compound	symmetry	case	theory	remark	result	lab value
chalcopyrite copper gallium selenide	-	-	GGA-PBEsol	doubtful: the gap is so narrow that the bands may be crossed or inverted	calculated min. direct gap 0.096 eV	band gap = 1.68 eV (chalcopyrite)
delafossite AgInO2	R-3m	-	GGA-PBEsol	-	bulk modulus K 124 GPa	-
ordered Si0.25Ge0.75O2	C2	-1.6% biaxial strain parallel to (010)	GGA-PBE	-	directional harmonic mean hole mass ⟨1/m_h*⟩⁻¹ 2.849 mₑ; E_strain 1.413 meV/atom; mean in-plane stress σ_∥ (positive = tensile) -0.749 GPa	-
LiZnPS4 (lithium zinc thiophosphate)	I-4	at 0.5 gigapascals	GGA-PBE	without LO-TO splitting	highest optical phonon frequency at Γ 531 1/cm	-
Al2Bi3In	I-4m2	-	GGA-PBE	doubtful	elastic tensor component C44 24.58 GPa; Poisson's ratio (Voigt–Reuss–Hill average) 0.275; longitudinal wave speed c_L in a polycrystal 3.164 km s⁻¹; aggregate shear-wave velocity V_S 1.763 km s⁻¹; Θ_D (elastic) 177.8 K	-
AlGa2P3	I-4m2	-0.75% biaxial strain parallel to (001)	MACE-MPA-0 (machine-learned potential)	-	E_strain 0.875 meV/atom; mean in-plane stress σ_∥ (positive = tensile) -0.898 GPa	-
CuO4Sn3	P4mm	-	rVV10	-	N(E) within ~0.2 eV of E_F 0.221 states/eV per atom	-
AsFeMn	P4/nmm	-	r²SCAN	-	N(E) within ~0.4 eV of E_F 0.771 states/eV per atom; largest on-site spin moment 3.470 μ_B	ordered moment = 3.6 μB (Cu2Sb type, for Mn, M(II) site, mainly Mn)
MoSSe	-	sheet, +2% biaxial strain in its plane	Stillinger-Weber (force field)	-	E_strain 9.037 meV/atom; average in-plane stress (tensile positive) 2.303 N/m	-
AlBi2FeO6	R3	-	WC	-	magnetic moment per atom 0.5 μB/atom	-
MgHg2PbO4	Pmmm	at 3 GPa	r²SCAN	-	calculated band-gap energy 0.0 eV	-
Mg3Ag2Te4	P-43m	-	HSE06@PBE	-	calculated min. direct gap 1.722 eV	-
3C-silicon carbide	F-43m	+2.4% uniaxial strain parallel to [001]	Tersoff (force field)	-	cell volume per atom 10 Å3/atom	unstrained SiC (F-43m): volume = 10.35 Å³/atom (diffraction)
WS2 (tungsten disulphide)	-	2D form, strained -0.8% along both in-plane axes	GFN1-xTB (tight binding)	without LO-TO splitting	highest optical phonon frequency at Γ 455 1/cm	-
O6Sr2TaTi	P4/mmm	-	r²SCAN	-	cell volume per atom 13 Å3/atom	-
Pb2O3	P21/c	-	mBJ	-	directional harmonic mean hole mass ⟨1/m_h*⟩⁻¹ 2.021 mₑ	-
Al2BiP	R3m	-	PET-OMat-S (machine-learned potential)	-	cell volume per atom 27 Å3/atom	-
IrMn	P4/mmm	-	GGA-PBE	doubtful: the run may have ended in a false, metastable or unconverged electronic or spin state	N(E) within ~0.4 eV of E_F 1.066 states/eV per atom; largest on-site spin moment 2.850 μ_B	-
Mo2NbN3	P-3m1	-	AM05	-	calculated band-gap energy 0.0 eV	-
Al3B5N8	Pmm2	-	rev-vdW-DF2	-	cell volume per atom 10 Å3/atom	-
HgNa3	Fm-3m	at 3 gigapascals	GGA-PBEsol	-	lowest zone-centre optic mode frequency (negative when imaginary) 92.43 1/cm	-
AlCuNi	Pmmm	-	EAM (force field)	-	lowest zone-centre optic mode frequency (negative when imaginary) -79.71 1/cm	-
As4Ca4GaLi	Cm	+0.8% uniaxial strain parallel to [001]	PET-OMat-S (machine-learned potential)	-	cell volume per atom 25 Å3/atom	-
ordered MoSe0.5S1.5	-	2D form, strained +0.8% along both in-plane axes	DFT-LDA	-	lowest zone-centre optic mode frequency (negative when imaginary) 138.0 1/cm	-
cubic zinc telluride	-	-0.75% biaxial strain parallel to (001)	HSE	-	calculated band-gap energy 2.0 eV	unstrained ZnTe (F-43m): band gap = 2.26 eV (298 K)
Ag5CuSn2	Pmm2	uniaxial ε_[010] = +1%, ε_⊥ = 0	PBEsol+D3	-	N(E) within ~0.2 eV of E_F 0.281 states/eV per atom	-
N3NbZr2	Cmmm	-	GGA-PBE	-	E_form -1.5 eV/atom	-
Li5NbO5	C2/m	-	HSE06@PBE	-	calculated band-gap energy 5.1 eV	-
FeI2 (ferrous iodide)	-	2D form, uniaxially strained by +1% along a shortest lattice vector	GGA-PBEsol	-	magnetic moment per atom 1.3 μB/atom	-
W2MoGe2Si4	Cm	-3% uniaxial strain along [010]	MACE-MPA-0 (machine-learned potential)	-	cell volume per atom 14 Å3/atom	-
Pt2Se4Te2V	P-3m1	-1% biaxial strain parallel to (0001)	PBE+D3(BJ)	-	N(E) within ~0.2 eV of E_F 0.493 states/eV per atom; spin polarization ratio near the Fermi energy 68.01 %; largest on-site spin moment 1.618 μ_B; E_strain 1.864 meV/atom; mean in-plane stress σ_∥ (positive = tensile) -1.354 GPa	-
NiAuSn8	C222	-	PET-OMAD-S (machine-learned potential)	-	cell volume per atom 23 Å3/atom	-